Within r²SCAN, Ta₂Pd₃Ag (P4mm) is found to have an energy of formation of -0.22 eV per atom.

Ta₄Mo (R3̄m) (uniaxially strained by +0.75% along [112̄0]) was studied in r²SCAN (remark: without LO-TO splitting), where its top optical phonon equals 210 cm⁻¹.

TaVPd₁₀ (C2/m) was studied in r²SCAN, where its mean distance from the V site to its 12 nearest neighbours equals 2.739 Å.

Within GGA-PBEsol, TiTaCo₂Ge₂ (P4mm) is found to have an elastic constant C33 of 388.9 GPa, an elastic constant C44 of 76.79 GPa, a Poisson's ratio (Hill average) of 0.289, a longitudinal speed of sound in a polycrystal of 5.738 km/s, a transverse speed of sound in a polycrystal of 3.124 km/s and an elastic Debye temperature of 433.7 K.

Within r²SCAN, BaRh₃B₂ (P6/mmm) ((0001) in-plane biaxial strain of +2%, no out-of-plane cell relaxation) is found to have a mean distance to the nearest neighbour of 2.365 Å, a shortest distance from Rh to its first shell of neighbours of 2.247 Å and a longest distance from Rh to its first shell of neighbours of 2.247 Å.

Within r²SCAN, BeZn₃Te₄ (P4̄3m) ((111) in-plane biaxial strain of +1.5%) is found to have a volume of 27.6 Å³ per atom.

Al4PAsSb2 (P-4m2) was studied in HSE, where its theoretical smallest direct gap equals 1.294 eV and its hole mass (harmonic mean over directions) equals 0.238 m_e.

Within HSE12s+SOC, SnSi₃Ge₄ (R3m) is found to have a theoretical band gap of 0.28 eV.

Within r²SCAN, La₂TaNbO₈ (Cm) is found to have a highest zone-centre vibration of the computed cell of 815.4 cm⁻¹ and an energy of mixing from LaTaO4 and LaNbO4 in the Cmc21 structure of 0.476 meV/atom.

Within DFT-LDA, Y₄PSb₃ (Cmmm) is found to have a density of states within about 0.2 eV of the Fermi level of 0.146 states/eV per atom.

Within r²SCAN+D4, CdZn₃Te₄ (P4̄m2) is found to have a volume of 29.8 Å³ per atom.

Within HSE, Pb₅Au₂O₈ (I4/mmm) (in the unit cell of Ba₅Au₂O₈) is found to have a theoretical band gap of 0.93 eV.

Within PET-OMat-S (machine-learned potential), Fe5Ir (Cmmm) is found to have a lowest optical phonon at the zone centre (negative if imaginary) of 137.8 cm⁻¹.

FeB-type hafnium monosilicide ((100) in-plane biaxial strain of +1.5%) was studied in HSE, where its lowest optical phonon at the zone centre (negative if imaginary) equals 105.5 cm⁻¹.

LaCu₂Sn₃ (P6/mmm) was studied in HSE, where its volume equals 22.9 Å³ per atom.

Within r²SCAN, mercury(II) sulfide (R3m) (remark: without LO-TO splitting) is found to have a top optical phonon of 272 cm⁻¹. As measured, HgS (P3121) has a highest zone-centre phonon of 342 cm⁻¹ (Raman and infrared spectroscopy).